LiNpO4 (Cmmm) | r2SCAN | magnetization M: 0.00 Bohr magnetons per atom
OsTa2S2 (I4/mmm) | r2SCAN+rVV10 | cell volume per atom: 16.6 Å³ per atom
LaCrS3 (Pnma) | r2SCAN | formation energy from the elements: -1.80 eV per atom
Ra2SiS4 (Pnma) | r2SCANh | cell volume per atom: 27.9 Å³ per atom
Li2Sr4Mg6N7 (P3m1) | r2SCAN+rVV10 | cell volume per atom: 15.1 Å³ per atom
Pb6LaO7Br (Cmcm) | r2SCAN+rVV10 | cell volume per atom: 20.8 Å³ per atom [lab value: volume 21.02 Å³/atom (293 K, diffraction)]
LiCo2Sn (Fm-3m) | r2SCAN | cell volume per atom: 12.7 Å³ per atom
NbMnH7 (C2/c) | r2SCAN | cell volume per atom: 9.1 Å³ per atom
Rb2BaCl4 (I-42d) | r2SCAN0 | calculated band gap: 7.62 eV
NaLiCO3 (P-6) | HSE06 | calculated direct band gap: 6.61 eV
Ni4CdBi (F-43m) | r2SCAN | density: 10.80 g/cm³ | energy above the convex hull of competing phases: 193 meV/atom | cohesion energy: 3.47 eV per atom | DOS at the Fermi level: 0.84 per eV per atom
NiGaV3Se8 (R3m) | r2SCAN (remark: the magnetic order is undecided) | magnetization M: 0.00 Bohr magnetons per atom